Compound  Symmetry  Case  measured  Functional  Result
Cu₂IrRh  #129  -  -  DFT-r2SCAN  mass per unit volume 13.77 g/cc; E_hull (compound itself excluded from the hull) 19 meV/atom; crystal binding energy relative to isolated atoms 5.07 eV atom⁻¹; density of states at the Fermi level 0.66 per eV per atom
InIrSm  #189  -  -  DFT-r2SCAN  modulus of rigidity 37 GPa; Young's modulus of elasticity 100 GPa
majindeite (Mo₃Mg₂O₈)  -  -  -  r2SCAN+U+rVV10  modulus of rigidity 85 GPa; Young's modulus of elasticity 221 GPa
AcMo6Se8  R-3  -  -  DFT-r2SCAN  mass per unit volume 7.28 g/cc; E_hull (compound itself excluded from the hull) -22 meV/atom; crystal binding energy relative to isolated atoms 4.74 eV atom⁻¹; density of states at the Fermi level 0.46 per eV per atom
ordered inverse spinel In₂MgO₄  #91  compare: mixture  -  DFT-PBEsol  GGA-PBEsol atomic volume 12.51 Å³/atom; energy of formation ΔEf (GGA-PBEsol) -1.943 eV atom⁻¹
CoFe₅ZrHfSc  #164  -  -  DFT-r2SCAN  cell volume per atom 14.5 Å³/atom
CrLiF₆  #2  (001) slab  -  r2SCAN+U+rVV10  specific surface energy 0.12 J/m^2
GeSe  #63  -  GeSe (Pnma): band gap = 1.0 eV (single crystal, optical absorption)  DFT-HSE06  calculated bandgap 0.79 eV